Simulation summary

PBE+SOC run on rubidium auride [#221] (remark: without LO-TO splitting) finished: top optical phonon = 61 cm⁻¹
LDA run on alpha-lead monoxide, (001) plane strained biaxially by -1% finished: calculated band gap = 1.20 eV [measured: unstrained PbO (tetragonal alpha-PbO (litharge), P4/nmm): band gap = 1.8 eV (single crystal, reflectivity)]
PBE run on Ni5AuZn6 [#47], (100) plane strained biaxially by +3% finished: density of states within about 0.4 eV of the Fermi level = 0.421 states/eV per atom, energy relative to the unstrained cell = 7.501 meV/atom, mean in-plane stress, positive in tension = 2.329 GPa
LDA run on IrAl3 [#166], -1.6% [1-100] uniaxial strain finished: density of states within about 0.2 eV of the Fermi level = 0.387 states/eV per atom